Within GW (G0W0@PBE), InAlTe₃ (space group Cmc2₁) is found to have a calculated band gap of 1.11 eV. Within hybrid DFT (HSE06), BaBF₅(100) surface (space group Pmn2₁) (12.4 Å film) is found to have a calculated band gap of 8.47 eV. Within DFT-PBEsol, a (100) film of Ta6Ru5Rh (about 12 Å thick ({110} on the underlying tetragonal axes), with Co for the outermost Ru) is found to have a calculated band gap of 0.00 eV. Ag₂AuGaF₆ (space group C2/m) was studied in HISS, where its calculated band gap equals 3.84 eV. Within r2SCAN+D4, an atomically thin sheet of MgTe (space group R3̄m) (2 layers) is found to have a calculated band gap of 3.05 eV. Experimentally, bulk MgTe (F-43m) has a band gap of 3.6 eV. CrMn₂Ga(110) surface (space group P4/mmm) (8.0 Å film) was studied in DFT (r2SCAN) (remark: doubtful), where its calculated band gap equals 0.00 eV. YScTaNbO₈ (space group P2) was studied in B3LYP, where its calculated band gap equals 5.53 eV. The (111) surface of L12 Pt3Sn (space group Pm-3m) (6.9 Å film) was studied in DFT-PBEsol, where its calculated band gap equals 0.00 eV. Within hybrid DFT (HSE06), FeCu₈ (space group I4/mmm) (remark: not the ground state) is found to have a calculated band gap of 0.00 eV. CuNbO₃(010) surface (space group P1̄) (9.0 Å film) was studied in hybrid DFT (HSE06), where its calculated band gap equals 2.42 eV. In the lab, bulk CuNbO3 (phase not stated) shows a band gap of 2.0 eV (approximate). Within HSE12+SOC, an atomically thin sheet of HgPF₆Br (space group P1) (1 layer) is found to have a calculated band gap of 4.18 eV. The (11-20) surface of FeCo4Ni (space group P3m1) (3.7 Å film) was studied in HSE12, where its calculated band gap equals 0.00 eV.